First-principles data

Task: estimate the DFT-LDA result for ordered Ge2.5Si0.5N4 [R-3m] (-2.4% uniaxial strain along [1-100]).
Answer: theoretical smallest direct gap 1.999 eV

Task: estimate the HSE06 hybrid DFT result for KAgPbN2 [P-4m2].
Answer: theoretical band gap 0.00 eV

Q: What does TPSS give for VHf2NbC4 [Pmmm] (-2% biaxial strain in the (001) plane)?
A: The theoretical band gap is 0.00 eV.

Q: What does r2SCAN meta-GGA give for Mg2SnSiN4 [C2] (+3.6% biaxial strain in the (001) plane, other dimensions held)?
A: The mean distance to the nearest neighbour is 1.928 Å, the shortest distance from Mg to its first shell of neighbours is 2.120 Å and the longest distance from Mg to its first shell of neighbours is 2.209 Å.

Task: estimate the PW91 result for NbMoN [P3m1].
Answer: density of states within about 0.2 eV of the Fermi level 0.606 states/eV per atom and mean Fermi velocity 5.433 10⁵ m/s

Q: What does GGA-PBEsol give for Co2NiCu2Al5 [P4mm] (-0.75% biaxial strain in the (001) plane)?
A: The lattice constant a is 2.833 Å, the lattice constant c is 14.86 Å, the density is 6.106 g/cm³, the mean distance to the nearest neighbour is 2.469 Å, the shortest distance from Cu to its first shell of neighbours is 2.550 Å and the longest distance from Cu to its first shell of neighbours is 3.042 Å.

Q: What does MACE-MPA-0 (machine-learned potential) give for ordered Cd0.5Hg0.5S [P-4m2] (-2.25% biaxial strain in the (001) plane)?
A: The lowest optical phonon at the zone centre (negative if imaginary) is 29.86 cm⁻¹.

Q: What does PW91 give for Heusler Ni2MnGe [Fm-3m]?
A: The magnetic moment is 0.97 μB per atom.

Q: What does GGA-PBEsol give for NaMnAs [P4/nmm]?
A: The lattice constant a is 4.028 Å, the lattice constant c is 7.029 Å, the density is 4.451 g/cm³ and the mean distance to the nearest neighbour is 2.664 Å.
In the lab, it shows a = 4.206, c = 7.077 Å (neutron powder diffraction) and a density of 4.09 g/cm³ (Cu2Sb type, measured density).

Q: What does GGA-PBEsol give for SiGe [Imm2] (-0.8% uniaxial strain along [100])?
A: The longest distance from Ge to its first shell of neighbours is 2.430 Å and the mean transverse strain is 0.160 %.

Q: What does rev-vdW-DF2 give for W2V2S5Te3 [Cm]?
A: The density of states within about 0.4 eV of the Fermi level is 0.453 states/eV per atom.

Q: What does MACE-MPA-0+D3(BJ) (machine-learned potential) give for AlBN2 [P-6m2] (at 4 GPa) (remark: without LO-TO splitting)?
A: The highest zone-center phonon is 1263 cm⁻¹.

Task: estimate the GGA-PBEsol result for NaLaHfSnO6 [I-4] (+1.6% uniaxial strain along [110], other dimensions held).
Answer: hole mass (harmonic mean over directions) 1.738 m_e, energy relative to the unstrained cell 2.552 meV/atom and uniaxial stress, positive in tension 4.238 GPa

Task: estimate the GGA-PBE result for Ta2NbC3 [C2/m] (+0.8% uniaxial strain along [001]).
Answer: longest distance from Ta to its first shell of neighbours 2.248 Å and mean transverse strain -0.189 %

Q: What does GGA-PBEsol give for GaAl2P2As [Imm2]?
A: The hole mass (harmonic mean over directions) is 0.261 m_e.

Task: estimate the PET-OMAD-S (machine-learned potential) result for hcp iridium.
Answer: volume 14.0 Å³ per atom
When Ir (Fm-3m) is measured, the volume is 14.15 Å³/atom (diffraction).

Q: What does DFT-LDA give for ordered Cd0.75Hg0.25S [P-43m] (on the lattice of Cd3HgSe4)?
A: The theoretical band gap is 0.22 eV.

Q: What does r2SCAN meta-GGA give for HfSiC2 [Cm]?
A: The theoretical smallest direct gap is 1.092 eV.

Q: What does GGA-PBE give for wurtzite aluminum nitride (-4.5% uniaxial strain along [11-20])?
A: The mean transverse strain is 1.023 %.

Task: estimate the GGA-PBEsol result for AgCuMn2Sb2 [P-4m2] (+0.75% biaxial strain in the (001) plane).
Answer: lattice constant a 3.977 Å, lattice constant c 6.727 Å, density 8.192 g/cm³, mean distance to the nearest neighbour 2.705 Å, shortest distance from Ag to its first shell of neighbours 2.805 Å and longest distance from Ag to its first shell of neighbours 2.887 Å

Task: estimate the PET-MAD-S 1.6 (machine-learned potential) result for TiPdAgSi [F-43m].
Answer: lowest optical phonon at the zone centre (negative if imaginary) 148.8 cm⁻¹

Task: estimate the WC result for B2 VFe (on the lattice of VRu).
Answer: magnetic moment 0.41 μB per atom
When unstrained VFe (CuZn type, Pm-3m) is measured, the saturation moment per atom is 0.49 μB (0 K, ordered state).

Q: What does r2SCAN meta-GGA give for InNiHfF7 [Cmcm]?
A: The magnetic moment is 0.20 μB per atom.

Q: What does AM05 give for a 2D sheet of PbZnTe2 (+1% biaxial strain in its plane) (remark: doubtful)?
A: The electron affinity is 4.24 eV.

Q: What does PET-OMat-S (machine-learned potential) give for Sr3Mo2O9 [R-3c] (at 3 GPa)?
A: The volume is 13.2 Å³ per atom.

Task: estimate the rigid-ion Morse (force field) result for BaAl2TiO6 [I-42m].
Answer: volume 11.1 Å³ per atom

Q: What does GGA-PBEsol give for GaAlB2N4 [Cm]?
A: The theoretical smallest direct gap is 3.905 eV.

Task: estimate the GGA-PBE result for GaAlSb2 [P-4m2] (at 2 GPa).
Answer: theoretical band gap 0.45 eV

Task: estimate the GGA-PBE result for ScTi4TaGa8 [C2/m] (-2% uniaxial strain along [001]).
Answer: lattice constant a 8.496 Å, lattice constant b 6.589 Å, lattice constant c 8.336 Å, density 7.045 g/cm³, mean distance to the nearest neighbour 2.627 Å and shortest distance from Ti to its first shell of neighbours 2.672 Å

Q: What does r2SCAN meta-GGA give for Sr2RuSnO6 [I4/m] (remark: not the ground state)?
A: The largest spin moment on one atom is 1.532 μB.

Task: estimate the r2SCAN meta-GGA result for ordered W0.5Mo0.5S2 [P-6m2] (remark: doubtful: it includes the strain energy of another functional's geometry).
Answer: formation energy -0.97 eV per atom

Task: estimate the WC result for ZrBeSi [P6_3/mmc] (+1.5% biaxial strain in the (10-10) plane).
Answer: theoretical band gap 0.00 eV